Simulation summary

Crystal  Space group  System  Theory  Work function φ [eV]  experiment
(010)-oriented WMoGe2Si2 surface  Cm, #8  8.2 Å thick  GGA-PBE  4.77  -
TaW2  -  (001) film, about 14 Å thick ({110} on the underlying cubic axes), with Nb for the outermost W  GGA-PBEsol  4.74  -
YPtCd  -  (110) surface slab, approximately 8 Å thick, with Zn on the outermost Cd sites  optB88-vdW  3.23  -
TaW  Cmmm  (100) surface, 8.0 Å film  r²SCAN  3.96  -
(100)-oriented IrO2 surface  P4_2/mnm, #136  4.5 Å thick  GGA-PBE  5.96  -
(11-20)-oriented Hf2Zr2CN3 surface  P-3m1, #164  6.3 Å thick  LDA  3.21  -
(010)-oriented HfTiSi4 surface  Amm2, #38  5.4 Å thick  r²SCAN  4.56  -
(111)-oriented L12 Ni3Pd surface  -  6.3 Å thick  GGA-PBE  5.02  -
(001)-oriented fcc Zr surface  -  6.8 Å thick  LDA  4.00  Zr (P63/mmc): work function = 4.05 eV (photoelectric measurement)
ThCu2Ge2  -  (100) surface slab, ~8 Å thick, indexed on the ordered crystal's axes  r2SCAN+SOC  4.11  -
(110)-oriented CsCl-type TiZn surface  -  10.9 Å thick  GGA-PBEsol  4.32  -
alpha-TiBr3  -  two-dimensional crystal, thickness of 2 layers  r2SCAN+rVV10  5.23  -
HfZrSe2Te2  Pm, #6  two-dimensional crystal, 1 ML  PBE+D3(BJ)  4.80  -
CuSnO2  P4mm, #99  two-dimensional crystal, 1 ML  PBE+D3(BJ)  5.03  -
(001)-oriented FeSi-type RuSi surface  P2_13, #198  21.3 Å thick  r²SCAN  4.64  -
(001)-oriented BaSnGe2 surface  Cmcm, #63  10.4 Å thick  revPBE+D3(BJ)  3.53  -